Calculated properties

- Sc2GeHfO7 (space group Cm): DFT (r2SCAN) mean atomic volume 14 Å³/atom
- Mn2FeCo (space group Pmm2), +1% uniaxial strain along [001]: DFT (PBE) (remark: doubtful) mean atomic volume 10 Å³/atom
- tetragonal LiTaO3 (lithium tantalum oxide) (space group P4/mbm): DFT (PBE) mean atomic volume 12 Å³/atom [measured: LiTaO3 (R3c): volume 10.56 Å³/atom (diffraction)]
- monoclinic Mo3TaS5Te3 (space group Pm): r2SCAN+D3(BJ) mean atomic volume 21 Å³/atom
- 2H-Si0.5Ge0.5: MACE-MPA-0 (machine-learned potential) mean atomic volume 22 Å³/atom
- orthorhombic Ta2NbN3 (tantalum niobium nitride) (space group Pmc2_1), +0.5% biaxial strain parallel to (100): PET-OMat-S (machine-learned potential) mean atomic volume 12 Å³/atom
- trigonal TiNbCrN3 (titanium niobium chromium nitride) (space group P3m1): SevenNet-0 (machine-learned potential) mean atomic volume 10 Å³/atom
- rocksalt SnSe: DFT (r2SCAN) mean atomic volume 27 Å³/atom [measured: volume 27.27 Å³/atom (diffraction)]